When GaScTe$_{3}$ in Cmc2$_{1}$, orthorhombic is calculated with HSE06+D3(BJ), the theoretical VBM–CBM gap is 0.82 eV. When thortveitite-type Sc$_{2}$Ge$_{2}$O$_{7}$ in C2/m, monoclinic is calculated with mTASK, the theoretical VBM–CBM gap is 6.27 eV. When Zn$_{5}$Mg$_{2}$Se$_{7}$ in R3m, rhombohedral is calculated with CAM-B3LYP, the theoretical VBM–CBM gap is 5.12 eV. When Sn$_{2}$Au$_{2}$LaBa in C2/m, monoclinic is calculated with optB86b-vdW, the theoretical VBM–CBM gap is 0.00 eV. We ran optB86b-vdW on ZrCdK$_{2}$O$_{4}$ in I$\bar{4}$, tetragonal and found that its theoretical VBM–CBM gap is 2.72 eV. We ran PBE0 on Ba2CaF6 in Immm and found that its theoretical VBM–CBM gap is 9.41 eV. When CuAuCdGeS3Te in P1 is calculated with HSE06 (remark: doubtful: two programs disagree under PBEsol), the theoretical VBM–CBM gap is 0.96 eV. We ran PBEsol+D3(BJ) on AlB$_{4}$N$_{5}$ in I$\bar{4}$, tetragonal and found that its theoretical VBM–CBM gap is 3.83 eV. When ordered GaAs$_{0.25}$Sb$_{0.75}$ in P$\bar{4}$m2, tetragonal (lattice parameters set to Al$_{4}$AsSb$_{3}$ values) is calculated with PBEsol, the theoretical VBM–CBM gap is 0.00 eV. Experiment gives unstrained GaAs0.25Sb0.75 (alloy, F-43m) a band gap of 0.68 eV (polycrystal, 300 K, optical). When Al$_{2}$NbTi$_{5}$C$_{4}$ in P3m1, trigonal is calculated with MS-B86bl, the theoretical VBM–CBM gap is 0.00 eV. When CsZnI3 in Cmc21 (at 3 GPa) is calculated with revM06, the theoretical VBM–CBM gap is 5.58 eV. When AlZnNb$_{4}$C$_{2}$ in P$\bar{6}$m2, hexagonal is calculated with HSE06, the theoretical VBM–CBM gap is 0.00 eV. We ran HSE06 on AlGa3O4 in C2 and found that its theoretical VBM–CBM gap is 3.41 eV. When PtZrSe$_{2}$Te$_{2}$ in P3m1, trigonal (uniaxial strain ε = +1.5% along [11$\bar{2}$0]) is calculated with LDA, the theoretical VBM–CBM gap is 0.00 eV. When MgCs$_{2}$BrClI$_{2}$ in Immm, orthorhombic is calculated with RS-DDH, the theoretical VBM–CBM gap is 5.59 eV. When CuPt-ordered InAlP2 in R3m (-2% biaxial strain in the (0001) plane) is calculated with HSE06, the theoretical VBM–CBM gap is 1.84 eV. Measurements on In0.5Al0.5P (zincblende random alloy, F-43m) find a smallest direct gap of 2.6 eV (film, low-temperature optical absorption). When NaRbTeBr$_{6}$ in P312, trigonal is calculated with PBEsol, the theoretical VBM–CBM gap is 2.68 eV. We ran EV93 on AlSiP in R3m, rhombohedral and found that its theoretical VBM–CBM gap is 1.51 eV. We ran HSE06 on ZnLaSi in I$\bar{4}$m2, tetragonal (lattice parameters set to LaAuSi values) and found that its theoretical VBM–CBM gap is 0.00 eV. We ran B3PW91 on Li2CdGeSe2Te2 in C2 and found that its theoretical VBM–CBM gap is 2.26 eV. When Zn$_{2}$MgS$_{3}$ in P3m1, trigonal (at p = 2 GPa) is calculated with HSE06, the theoretical VBM–CBM gap is 3.68 eV. We ran r2SCAN on SnPbNa$_{2}$Cl$_{6}$ in R3, rhombohedral (uniaxial strain ε = -2% along [0001]) and found that its theoretical VBM–CBM gap is 3.81 eV. We ran HSE06 on Ba2SnSbO6 in Fm-3m and found that its theoretical VBM–CBM gap is 0.00 eV. We ran vdW-DF-cx on TaHf$_{2}$CN$_{2}$ in I4mm, tetragonal and found that its theoretical VBM–CBM gap is 0.00 eV. When Co$_{3}$Si in P6$_{3}$/mmc, hexagonal (uniaxial strain ε = -1.2% along [0001]) is calculated with r2SCAN, the theoretical VBM–CBM gap is 0.00 eV. In experiments on unstrained Co3Si (phase not stated), the band gap is 0 eV (metallic, no gap). We ran HSE06 on CuAg$_{7}$ in Fm$\bar{3}$m, cubic and found that its theoretical VBM–CBM gap is 0.00 eV. When TaScN$_{2}$O in Ima2, orthorhombic is calculated with r2SCAN, the theoretical VBM–CBM gap is 1.31 eV. We ran PBE0 on chalcopyrite GaAgS$_{2}$ and found that its theoretical VBM–CBM gap is 2.92 eV. As measured, it has a band gap of 2.73 eV. We ran HSE06 on CuY$_{3}$O$_{6}$ in P2/m, monoclinic and found that its theoretical VBM–CBM gap is 2.18 eV. We ran DD-r²SCANH+SOC on Zn$_{4}$CaSe$_{4}$Te in Imm2, orthorhombic and found that its theoretical VBM–CBM gap is 2.24 eV. When anti-ThCr2Si2-type BiGd$_{2}$O$_{2}$ (uniaxial strain ε = +1% along [001]) is calculated with HSE06, the theoretical VBM–CBM gap is 0.00 eV. When Mo3S2SeTe3 in Cm (at 6 GPa) is calculated with HSE06+D3(BJ), the theoretical VBM–CBM gap is 0.61 eV.